First-principles data

Q: What does DFT-r2SCAN give for GeBiGaTe4 in I-4m2?
A: The calculated electronic band gap is 0.0 eV.

Q: What does DFT-PBEsol give for Pb3P2As4I4 in P3m1, #156 (same cell size and shape as Ba3P2As4I4)?
A: The calculated electronic band gap is 0.0 eV.

Task: estimate the DFT-r2SCAN result for ordered Hf0.8Zr0.2N in I4/m, #87 (biaxial ε∥ = +0.8%, (001) plane).
Answer: DOS near EF (about ±0.2 eV) 0.304 states/eV per atom, strain energy 2.880 meV per atom and average in-plane stress (tensile positive) 5.170 GPa

Task: estimate the DFT-PBE result for ScPd in Pm-3m.
Answer: V/N 18 Å^3/atom
In the lab, it shows a volume of 17.69 Å³/atom (diffraction).

Task: estimate the PET-MAD-S 1.6 (machine-learned potential) result for ScInN2 in R-3m (remark: without LO-TO splitting).
Answer: highest optical phonon frequency at Γ 643 1/cm

Q: What does vdW-DF-cx give for HfV4S5Se5 in P3m1 (at 1 GPa)?
A: The DOS near EF (about ±0.4 eV) is 0.617 states/eV per atom, the spin polarization near EF is 18.39 % and the maximum site-projected spin moment is 0.819 μ_B.

Q: What does DFT-r2SCAN give for B4N3P in Pmm2?
A: The calculated smallest direct gap is 1.461 eV.

Task: estimate the GFN1-xTB (tight binding) result for Mo4S5Se3 in Pm (-0.8% biaxial strain in the (001) plane) (remark: doubtful: it relaxed to a cell whose proportions differ from the given one's by over 8%).
Answer: V/N 19 Å^3/atom

Q: What does DFT-PBE give for Co3Ta3Ge2Si in P-6, #174 (remark: doubtful: it includes the strain energy of another functional's geometry)?
A: The ΔEf is -0.4 eV atom⁻¹.

Task: estimate the PBE+U result for Mn2YO4 in R-3m, #166.
Answer: magnetization M 1.3 μB per atom

Q: What does DFT-PBE give for NbVO4 in Pmmm, #47 (FM ordering)?
A: The magnetization M is 0.3 μB per atom.

Q: What does DFT (LDA) give for SiS2 in P6_3/mmc, #194?
A: The DOS near EF (about ±0.2 eV) is 0.170 states/eV per atom and the relative energy vs. the I-42d polymorph is 457.7 meV per atom.

Task: estimate the DFT-r2SCAN result for NiZr2 in I4/mcm, #140.
Answer: DOS near EF (about ±0.2 eV) 0.911 states/eV per atom

Task: estimate the DFT-PBEsol result for CoRuMoTi in Pmmm, #47.
Answer: DOS near EF (about ±0.2 eV) 1.234 states/eV per atom and mean carrier speed at the Fermi energy 3.701 10⁵ m/s

Task: estimate the DFT (LDA) result for SnSi4Ge5 in I-4 (+0.8% uniaxial strain along [001]).
Answer: calculated electronic band gap 0.5 eV

Q: What does PET-OMAD-S+D3(BJ) (machine-learned potential) give for defect chalcopyrite Ga2CdS4?
A: The V/N is 21 Å^3/atom.
Experiment gives Ga2CdS4 (I-4) a volume of 22.37 Å³/atom (diffraction).

Q: What does HSEsol give for Sc3C2F in P-3m1, #164 (P-3m1 configuration, 33% heteroatomic pairs)?
A: The calculated electronic band gap is 1.2 eV.

Task: estimate the MACE-MPA-0 (machine-learned potential) result for Cu2AgCo in C2/m, #12 (biaxial ε∥ = +2%, (001) plane).
Answer: strain energy 5.231 meV per atom and average in-plane stress (tensile positive) 2.986 GPa

Task: estimate the WC result for half-Heusler SnAuHo.
Answer: DOS near EF (about ±0.2 eV) 6.081 states/eV per atom, mean carrier speed at the Fermi energy 0.337 10⁵ m/s, spin polarization near EF -95.70 % and maximum site-projected spin moment 3.646 μ_B

Q: What does DFT-r2SCAN give for Mo3Nb2TiN6 in P3m1, #156 (+2.25% shear deformation between [11-20] and [1-100])?
A: The average nearest-neighbor distance is 2.170 Å, the minimum first-shell distance around Ti is 2.111 Å and the distance from Ti to its farthest first-shell neighbor is 2.147 Å.

Task: estimate the DFT-PBEsol result for ordered Sc0.5In0.25Al0.25N in R-3m, #166 ([0001] axis strained uniaxially by -1%).
Answer: V/N 11 Å^3/atom

Q: What does DFT-PBEsol give for AlBNAs in R3m, #160 ((10-10) biaxial strain, ε∥ = -2.25%, ε⊥ = 0)?
A: The strain energy is 16.53 meV per atom and the average in-plane stress (tensile positive) is -9.848 GPa.

Task: estimate the HSE03 result for NiK2O2 in I4/mmm, #139 (biaxial ε∥ = -3.6%, (001) plane).
Answer: maximum site-projected spin moment 1.408 μ_B

Task: estimate the DFT-PBE result for Bi3In5 in I4/mcm, #140 ([110] axis strained uniaxially by -0.75%).
Answer: unit-cell parameter a 8.401 Å, c 13.40 Å, mass density 8.438 g/cc, average nearest-neighbor distance 3.267 Å, minimum first-shell distance around In 3.197 Å and distance from In to its farthest first-shell neighbor 3.923 Å
Experiment gives unstrained Bi3In5 (I4/mcm) a = 8.544, c = 12.68 Å (X-ray powder diffraction).